First-principles data

crystal, symmetry, system, experiment, method, volume [Å³/atom]
Hf3TiAl2C2, No. 164, (0001) in-plane biaxial strain of +0.75%, -, DFT (PBEsol), 15.8
Pt3PdGeSi3, Pm, -3% biaxial strain in the (010) plane, -, DFT (PBEsol), 14.9
CSi7, No. 6, -, -, GFN1-xTB (tight binding), 18.9
ordered Si0.5Ge0.5O2, No. 4, -, -, CHGNet 0.3.0 (machine-learned potential), 16.0
AlBN2, No. 115, -, -, r2SCAN meta-GGA, 8.1
ScCu2, No. 139, -, -, DFT (PBEsol), 14.6
MnFeCo2Ni4, No. 25, +0.5% uniaxial strain parallel to [001], -, DFT (PBEsol), 10.6
ordered Cd0.4Zn0.6O, No. 119, -, -, DFT (PBEsol), 13.5
LiGeSi, R3m, -, -, PBE+D3, 18.5
Hf2ZrTaO8, No. 38, -, -, MACE-MPA-0 (machine-learned potential), 11.2
NbW, No. 65, -, -, PET-OMat-S (machine-learned potential), 17.1
ZrTi2, No. 191, (0001) in-plane biaxial strain of +1%, -, r2SCAN meta-GGA, 19.6
cubic CuIr2S4, -, -, "volume 17.05 Å³/atom (295 K, diffraction)", SevenNet-0 (machine-learned potential), 17.5
silicon dioxide (SiO2), No. 141, -1.6% uniaxial strain parallel to [100], unstrained SiO2 (P3221): volume 12.57 Å³/atom (diffraction), DFT (PBE), 8.8
LiFeS2O8, No. 12, -, -, MACE-MPA-0 (machine-learned potential), 12.5
ordered HgSe0.5Te0.5, No. 12, -, -, DFT-LDA, 24.6